DFT results

Calculations on ScBi2GaO6 (R-3) with GGA-PBEsol yield an atomic volume of 12.6 Å3/atom.

With r²SCAN, we obtain for InO$_{7}$ScSi$_{2}$ (C2) an atomic volume of 11.8 Å3/atom.

Calculations on Ag$_{2}$GaInTe$_{4}$ (Fmm2) with LDA yield an atomic volume of 30.5 Å3/atom.

With SevenNet-0 (machine-learned potential), we obtain for Hg$_{2}$STe$_{2}$Zn (Imm2) an atomic volume of 30.9 Å3/atom.

Calculations on AsGa$_{4}$P$_{2}$Sb (Pm) with PBE+D3(BJ) yield an atomic volume of 23.2 Å3/atom.

Calculations on GaP (P$\bar{6}$m2) with GGA-PBEsol yield an atomic volume of 17.1 Å3/atom. As measured, GaP (F-43m) has a volume of 20.24 Å³/atom (diffraction).

Calculations on BGaN$_{3}$Sc (P3m1) with GGA-PBEsol yield an atomic volume of 10.4 Å3/atom.

With r²SCAN, we obtain for SSeZn$_{2}$ (P3m1) (-3.6% biaxial strain in the (0001) plane) an atomic volume of 20.1 Å3/atom.

With GFN1-xTB (tight binding), we obtain for SnSi2Ge3 (P3m1) (-1.6% biaxial strain in the (11-20) plane) an atomic volume of 24.2 Å3/atom.

Calculations on CrO$_{9}$W$_{2}$ (Cmmm) with PET-OMat-S (machine-learned potential) yield an atomic volume of 15.1 Å3/atom.

With LDA, we obtain for GaInO$_{6}$Y$_{2}$ (P$\bar{6}$m2) (at 1.5 GPa) an atomic volume of 12.8 Å3/atom.

With rVV10, we obtain for GeS$_{7}$SbSc$_{3}$ (P3m1) an atomic volume of 22.2 Å3/atom.

With r²SCAN, we obtain for PbCrO3 (Pm-3m) (remark: not the ground state) an atomic volume of 11.5 Å3/atom.

Calculations on SSe$_{3}$W$_{2}$ (Cm) (-1.5% biaxial strain in the (100) plane) with r2SCAN+rVV10 yield an atomic volume of 19.7 Å3/atom.

Calculations on hexagonal GaTe (P6$_{3}$/mmc) with revPBE+D3(BJ) yield an atomic volume of 29.7 Å3/atom. As measured, GaTe (C2/m) has a volume of 29.94 Å³/atom (diffraction).

Calculations on LuBiAl2O6 (Fm-3m) (at 6 GPa) with GGA-PBEsol yield an atomic volume of 9.9 Å3/atom.

Calculations on Pb$_{3}$Sr (Pm$\bar{3}$m) (-2% biaxial strain in the (001) plane) with SevenNet-0 (machine-learned potential) yield an atomic volume of 31.6 Å3/atom. As measured, unstrained Pb3Sr (P4/mmm) has a volume of 30.84 Å³/atom (diffraction).

With MACE-MPA-0 (machine-learned potential), we obtain for YNbO4 (I-4m2) an atomic volume of 15.3 Å3/atom. Experimentally, YNbO4 (C2/c) has a volume of 12.36 Å³/atom (diffraction).

With GGA-PBEsol, we obtain for H$_{8}$InN$_{4}$Rb (P4/n) (-0.75% biaxial strain in the (001) plane) an atomic volume of 11.1 Å3/atom.

With LDA, we obtain for wurtzite GeSi (P6$_{3}$mc) (-1.5% uniaxial strain along [1-100]) an atomic volume of 20.4 Å3/atom.

Calculations on BN$_{4}$SbSc$_{2}$ (Cm) (at 5 GPa) with GGA-PBEsol yield an atomic volume of 11.4 Å3/atom.

Calculations on In2Ga2P3Sb (Pm) with GGA-PBE yield an atomic volume of 25.7 Å3/atom.

With PET-OMAD-S (machine-learned potential), we obtain for C49 Ge$_{2}$Hf (+1% biaxial strain in the (001) plane) an atomic volume of 17.6 Å3/atom. Experimentally, unstrained Ge2Hf (Cmcm) has a volume of 18.03 Å³/atom (diffraction).

Calculations on Al$_{4}$GaSb$_{5}$ (R3m) with r2SCAN+D3(BJ) yield an atomic volume of 28.9 Å3/atom.

Calculations on CuKO (I4/mmm) with r2SCAN+D3(BJ)-ATM+SOC yield an atomic volume of 19.2 Å3/atom. Measurements on it find a volume of 19.82 Å³/atom (diffraction).

With GGA-PBEsol, we obtain for AlAs$_{4}$GaIn$_{2}$ (Pmm2) (-2.4% biaxial strain in the (100) plane) an atomic volume of 24.6 Å3/atom.

Calculations on PbSe$_{6}$SnTi$_{2}$ (P4/mmm) with SevenNet-l3i5 (machine-learned potential) yield an atomic volume of 25.0 Å3/atom.

With GGA-PBEsol, we obtain for DyPtBi (F-43m) (+3.6% biaxial strain in the (001) plane) an atomic volume of 25.7 Å3/atom.

With PET-OMat-S (machine-learned potential), we obtain for Sb (Cmmm) an atomic volume of 29.6 Å3/atom. Measurements on Sb (R-3m) find a volume of 29.99 Å³/atom (78 K, diffraction).

With GGA-PBE, we obtain for BaTiO2S (Pmm2) an atomic volume of 18.3 Å3/atom.

Calculations on CdZn2O3 (P3m1) (-2% biaxial strain in the (0001) plane) with MACE-MPA-0 (machine-learned potential) yield an atomic volume of 13.5 Å3/atom.

Calculations on Ag$_{2}$Si$_{2}$Sr (I4/mmm) (+1% biaxial strain in the (001) plane) with PET-OMAD-S (machine-learned potential) yield an atomic volume of 19.8 Å3/atom. Measurements on unstrained Ag2Si2Sr (I4/mmm) find a volume of 20.11 Å³/atom (diffraction).